Simulation summary

crystal	symmetry	case	method	remark	result	experiment
BaMg2S3	Immm	(010) surface, 5.2 Å film	r2SCAN	-	γ_surf 0.4 J/m²	-
GeS₂	Fdd2	-	r2SCAN	-	formation energy -0.4 eV atom⁻¹	GeS2 (P21/c): formation enthalpy = -125 kJ/mol (at 298 K, by fluorine bomb calorimetry)
CsRb2LaF6	C2/m	(010) surface, 14.0 Å film	HSE06	-	electron affinity 1.3 eV	-
BaLaZn₂Si₂	P-3m1	substitutional Rb impurity at the Ba site (Rb_{Ba}), 25% Rb-doped	TM	-	average DOS within approximately ±0.4 eV of the Fermi level 0.454 states/eV per atom	-
Ti₅Ge₃	P6₃/mcm	substitutional Li impurity at the Ge site (Li_{Ge}), 16.7% Li-doped	r2SCAN	-	cell length a 7.541 angstrom; c-axis lattice parameter 5.209 angstrom; doped-site bond distance d_avg, averaged over the 11 nearest neighbours 2.762 angstrom; ΔV_atom/V_atom 0.043 %	-
TiSi4C5	Imm2	B substituting for C (next to 4 Si), 1 in 25	r2SCAN	-	cell length a 3.124 angstrom; length of lattice vector b 15.84 angstrom; c-axis lattice parameter 4.438 angstrom; doped-site bond distance d_avg, averaged over the 4 nearest neighbours 1.974 angstrom; ΔV_atom/V_atom 0.951 %	-
ZrSeTe	-	neutral Se vacancy in a sheet, 36-atom cell	HSE06	-	calculated max. energy gap near E_F 0.740 eV; calculated HOMO-LUMO energy gap ΔE_HL 0.000 eV	-
Sc4InAl	P-6m2	(11-20) surface, 9.8 Å film	r2SCAN	-	average DOS within approximately ±0.2 eV of the Fermi level 1.087 states/eV per atom	-
KRb₃Cd₂Cl₄Br₄	Amm2	-	MS1	-	calculated VBM–CBM gap 3.3 eV	-
MgIrO4	P21/c	neutral Mg-on-Ir antisite, 24-atom cell	r2SCAN	-	mean radial displacement of the defect's first coordination shell (positive outward) 0.095 angstrom; maximum host-atom displacement 0.173 angstrom	-
BaIrSnGe	P4/nmm	(100) slab, 8.4 Å slab	r²SCAN+D3(BJ)	-	γ_surf 0.8 J/m²	-
Ti2Nb2CN3	P4mm	P substituting for N (site 3 of 3), 1 in 12	HSE06	doubtful: the cell isn't fully relaxed	substitutional energy 3.6 eV	-
KLaGeS₄	P2₁	neutral S interstitial (Sᵢ), 28-atom supercell, referenced to the pure elements	LDA	doubtful: it includes the strain energy of another functional's geometry	defect formation enthalpy ΔH_f 0.1 eV	-
TaGa₂Al	I4/mmm	-	LDA	-	average DOS within approximately ±0.2 eV of the Fermi level 0.194 states/eV per atom; mean Fermi speed 3.426 10⁵ m/s	-
TlPO3	P21/c	-	SevenNet-0 (machine-learned potential)	-	atomic volume 18 Å³/atom	-
Y2OsNiSi2Ge2	Pm	-	PBEsol	-	atomic volume 17 Å³/atom	-